Simulation summary

Crystal	Symmetry	System	experiment	Method	Remark	Result
CoNi3	R-3m	-1.5% uniaxial strain along [0001]	unstrained Co0.25Ni0.75 (alloy, Fm-3m): saturation moment per atom 0.89 μB	DFT (LDA)	-	net magnetic moment μ 0.83 μ_B/atom
Fe2Co3Pt3	P4mm	-	-	DFT (PBEsol)	-	mass density 14.46 g/cm³; nearest-neighbor distance averaged over all atoms 2.514 Å; unit cell dimension a 3.736 Å; lattice parameter c 7.185 Å; ⟨d_NN⟩ (Pt site, 12-fold coordination) 2.667 Å
beta-GaSe	-	-2.25% biaxial strain in the (0001) plane	-	PBE+D3(BJ)	-	strain perpendicular to the (0001) plane 1.172 %
CoNi3GeSi3	Pm	-	-	DFT (PBE)	-	N(E) within ~0.2 eV of E_F 0.277 states/eV per atom
Al2B3N4P	Cm	at 4.5 GPa	-	rev-vdW-DF2	-	calculated band gap 0.20 eV
In2Ga2N3As	Pm	-	-	GFN1-xTB (tight binding)	-	B_0 76 GPa
half-Heusler TiPtSn	-	+3% biaxial strain in the (001) plane	unstrained TiPtSn (F-43m): volume 19.48 Å³/atom (diffraction)	DFT (PBEsol)	-	volume per atom 20.0 Å^3/atom
Ta2S5	P2/m	at 3 GPa	-	DFT (r2SCAN)	-	mass density 5.242 g/cm³; nearest-neighbor distance averaged over all atoms 2.361 Å; minimum Ta–neighbor distance d_min 2.323 Å
In2Ga2Se3Te	P3m1	-	-	PBE+D3(BJ)	-	B_0 28 GPa
Y3Al2GaO9	P-3m1	-	-	DFT (PBE)	-	volume per atom 10.6 Å^3/atom
ordered Zr0.5Ti4.5Ge3	Amm2	-	-	DFT (r2SCAN)	-	N(E) within ~0.4 eV of E_F 0.660 states/eV per atom
YNbO4	Cmmm	-	-	rSCAN	-	hole effective mass (harmonic mean over directions) 2.296 m_0
PbSi3C3Sn	P3m1	+0.8% biaxial strain in the (0001) plane	-	rev-vdW-DF2	doubtful: the k-mesh, or the interpolation on it, may be too coarse	N(E) within ~0.2 eV of E_F 0.239 states/eV per atom
ordered Ge0.625Si0.375	P3m1	-1.6% uniaxial strain along [11-20]	-	CHGNet 0.3.0 (machine-learned potential)	-	frequency of the lowest Γ-point optical mode (negative values denote imaginary frequencies) 20.36 cm-1
RuCoCu4Al6	P2/m	-	-	DFT (LDA)	-	N(E) within ~0.4 eV of E_F 0.431 states/eV per atom
AlGe2TaO6	Fm-3m	at 5 GPa	-	r2SCAN+rVV10	-	hole effective mass (harmonic mean over directions) 0.422 m_0
AlB3N4	Imm2	at 1 GPa	-	PBE+D3(BJ)	-	unit cell dimension a 2.635 Å; unit-cell parameter b 12.87 Å; lattice parameter c 4.701 Å; mass density 2.406 g/cm³; nearest-neighbor distance averaged over all atoms 1.498 Å; shortest B–neighbor distance in the first coordination shell 1.365 Å
PtPdNi2Ge4	Pm	+2% biaxial strain in the (001) plane	-	DFT (PBEsol)	-	volume per atom 14.9 Å^3/atom
MoVTe4	P-6m2	-	-	DFT (PBE)	-	net magnetic moment μ 0.16 μ_B/atom
TiFeTe4	P2/m	-	-	HSE03	-	maximum local spin moment 3.030 μB
Dy2Ni2Sn	P4/mbm	-	a = 7.303, c = 3.691 Å (single crystal, single-crystal X-ray diffraction)	DFT (PBE)	-	unit cell dimension a 7.362 Å; lattice parameter c 3.652 Å
PbZn5SeTe5	P3m1	-	-	DFT (PBEsol)	-	ΔH_f -0.36 eV/atom
Nb2C	P-3m1	-1.5% uniaxial strain along [11-20]	unstrained Nb2C (Mo2C type, P-3m1): density 7.85 g/cm³ (x-ray); unstrained Nb2C (Mo2C type, pseudohexagonal, P-3m1): a = 3.128, c = 4.974 Å	DFT (PBE)	-	unit cell dimension a 3.135 Å; lattice parameter c 4.992 Å; mass density 7.817 g/cm³; nearest-neighbor distance averaged over all atoms 2.183 Å; shortest C–neighbor distance in the first coordination shell 2.183 Å; first-shell C bond distance (max.) 2.204 Å
InAlO3	R3c	-	-	HSE06@PBE	-	calculated band gap 4.08 eV
CdSnO3	C2/m	+2% biaxial strain in the (001) plane, other dimensions held	-	MACE-MPA-0 (machine-learned potential)	-	energy difference ΔE with respect to the unstrained lattice 8.471 meV atom⁻¹; direction-averaged in-plane stress σ_ip (positive for tension) 4.567 GPa
Li3AuO3	P42/mnm	on the lattice of Li3CuO3	-	DFT (r2SCAN)	-	calculated E_g (direct) 2.387 eV
InAlSb2	R3m	at 1.5 GPa	-	DFT (PBE)	-	calculated band gap 0.38 eV
ordered Cd0.375Zn0.625	Pmm2	at 6 GPa	-	DFT (PBEsol)	-	calculated band gap 0.00 eV
Co3Ni2Si10	Immm	-2% biaxial strain in the (001) plane	-	DFT (r2SCAN)	-	N(E) within ~0.4 eV of E_F 0.191 states/eV per atom; energy difference ΔE with respect to the unstrained lattice 12.20 meV atom⁻¹; direction-averaged in-plane stress σ_ip (positive for tension) -8.007 GPa
YSc2InN4	I-4m2	-1% uniaxial strain along [110]	-	PET-OMat-S (machine-learned potential)	-	energy difference ΔE with respect to the unstrained lattice 1.117 meV atom⁻¹; axial stress under uniaxial loading (tensile positive) -2.841 GPa
ordered Cs3P0.5As0.5	P-6m2	-	-	DFT (PBE)	-	mass density 3.775 g/cm³; nearest-neighbor distance averaged over all atoms 3.690 Å; unit cell dimension a 6.381 Å; lattice parameter c 11.27 Å; mean distance between the Cs site and its first-shell neighbors 4.039 Å
PtCu3	Pm-3m	-	-	DFT (PBE)	-	B_0 168 GPa